Within PBEsol, GaTlLi2Se4 (space group I-42m, tetragonal) (+4.5% shear strain between [001] and [110]) is found to have an electron effective mass of 0.12 m_0.

PbCuYS3 (space group P2_1/m, monoclinic) was studied in DD-PBE0+SOC, where its computed direct band gap equals 2.203 eV.

Within SevenNet-0 (machine-learned potential), Cu2AgTi (space group Pmm2, orthorhombic) is found to have a minimum optical phonon frequency ω_min at the Γ point (imaginary modes negative) of 59.04 cm^-1.

Sn4PdAu2 (space group R-3m, rhombohedral) was studied in PET-OMAD-S (machine-learned potential), where its stiffness matrix element C44 equals 15.68 GPa, its Poisson's ratio νH in the Hill approximation equals 0.400, its longitudinal sound velocity vl (polycrystalline) equals 3.227 km/s, its transverse elastic wave velocity in the polycrystal equals 1.317 km/s and its Debye temperature derived from elastic moduli equals 157.2 K.

V2TiHfGe2 (space group Cmcm, orthorhombic) was studied in PET-OMAD-S (machine-learned potential), where its ΔEf equals -0.63 eV/atom.

Within LAK, CaB2O4 (calcium metaborate) (space group Cccm, orthorhombic) is found to have an electron effective mass of 1.06 m_0.

Within PET-OMat-S (machine-learned potential), NiCo4 (space group Immm, orthorhombic) (+2% biaxial strain in the (100) plane, other dimensions held) is found to have a ΔE vs. the undeformed cell of 11.67 meV/atom and a half-trace of the in-plane stress tensor (compression negative) of 8.362 GPa.

CTi2 (space group P-3m1, trigonal) (on the lattice of CV2) was studied in HSE06, where its Debye temperature derived from elastic moduli equals 714.6 K.

A sheet of Nb2S3Te was studied in r2SCAN, where its DOS within ~0.2 eV of EF equals 0.756 states/eV per atom.

Within r²SCAN+rVV10, SrCaSCl2 (space group P2/m) is found to have a ΔEf of -2.69 eV/atom.

Y3Cu3SeS5 (space group P31m) was studied in PBEsol, where its mean atomic volume equals 20.0 Å³/atom.

C7H5Br2NO2 (space group P-1, triclinic) (+3% uniaxial strain along [001]) was studied in r²SCAN+D3(BJ) (remark: doubtful), where its electron effective mass equals 6.40 m_0.

Pb2CdSnS4 (space group R-3m) (on the lattice of Pb2CdSnSe4) was studied in HSE06, where its computed direct band gap equals 1.057 eV.

Within HISS, Gd3SbO3 (space group C2/m) (at 20 GPa) (remark: not the ground state) is found to have a net spin moment of 3.00 μB per atom.

Within PBEsol, AlCuAg2 (space group P4/mmm, tetragonal) (on the lattice of Ni2CuAl) is found to have a Debye temperature derived from elastic moduli of 450.2 K.

Within HSE12+SOC, Ni2Co4WMo (space group Cmmm, orthorhombic) (+2.4% biaxial strain in the (010) plane) is found to have a computed Eg of 0.00 eV.

Within HSE06, Ni2PtIrW2 (space group P4mm, tetragonal) is found to have a stiffness matrix element C44 of 149.5 GPa, a Poisson's ratio νH in the Hill approximation of 0.318, a longitudinal sound velocity vl (polycrystalline) of 4.951 km/s, a transverse elastic wave velocity in the polycrystal of 2.556 km/s and a Debye temperature derived from elastic moduli of 357.0 K.

Within r2SCAN, NiMnBaAs2 (space group I-4m2, tetragonal) (spins parallel) is found to have a mean atomic volume of 21.4 Å³/atom.

Within r2SCAN, AuLiBr2 (space group R-3m, rhombohedral) is found to have a ΔEf of -1.00 eV/atom.

Within HSE06, HfZrTaNbSn2 (space group Aem2) is found to have a computed Eg of 0.00 eV.

Within PET-OMat-S (machine-learned potential), Au3Pd4Ta (space group I4/mmm, tetragonal) is found to have a ΔEf of -0.28 eV/atom.

Within PET-OMAD-S (machine-learned potential), Ge4Si7C (space group Pm, monoclinic) is found to have a bulk modulus B0 of 90 GPa.

Within r2SCAN, Al4NP2Sb (space group Amm2, orthorhombic) is found to have a ΔEf of -0.46 eV/atom.

IrZrLiSi (space group F-43m, cubic) was studied in r²SCAN-L, where its electron effective mass equals 0.47 m_0.

Within GFN1-xTB (tight binding), CdPb4Te5 (space group Immm, orthorhombic) is found to have a Voigt–Reuss–Hill shear modulus of 31.58 GPa, a VRH Young's modulus of 83.21 GPa, a Poisson's ratio νH in the Hill approximation of 0.318, a longitudinal sound velocity vl (polycrystalline) of 3.679 km/s, a transverse elastic wave velocity in the polycrystal of 1.902 km/s and a Debye temperature derived from elastic moduli of 203.9 K.

V2Ta2SrO11 (space group Cm, monoclinic) was studied in PBEsol, where its electron effective mass equals 1.00 m_0.

Within PBEsol, Pt9Zr2Mg (space group P4/mmm, tetragonal) (+2% biaxial strain in the (110) plane, other dimensions held) is found to have a DOS within ~0.4 eV of EF of 0.561 states/eV per atom, a ΔE vs. the undeformed cell of 20.06 meV/atom and a half-trace of the in-plane stress tensor (compression negative) of 9.691 GPa.

Within PBEsol, Sn3AgNi3 (space group Cm, monoclinic) is found to have a DOS within ~0.2 eV of EF of 0.509 states/eV per atom.

Within MACE-MPA-0 (machine-learned potential), CaIrO3-type gallium oxide (space group Cmcm, orthorhombic) is found to have a ΔEf of -1.75 eV/atom. As measured, Ga2O3 (β, C2/m) has a formation enthalpy of -260.3 kcal/mol (298 K).

CuGaS2 (space group R-3m, rhombohedral) was studied in MACE-MPA-0+D3(BJ) (machine-learned potential) (remark: without LO-TO splitting), where its highest-frequency Γ mode without LO–TO splitting equals 451 cm^-1. As measured, CuGaS2 (chalcopyrite, I-42d) has a highest zone-centre phonon of 372 cm⁻¹ (Raman spectroscopy).

In6As5Sb (space group P3m1, trigonal) was studied in r²SCAN+D3(BJ), where its mean atomic volume equals 29.2 Å³/atom.

Within PBEsol, Cu4Ti3SiGe (space group P-6, hexagonal) is found to have a mean atomic volume of 13.6 Å³/atom.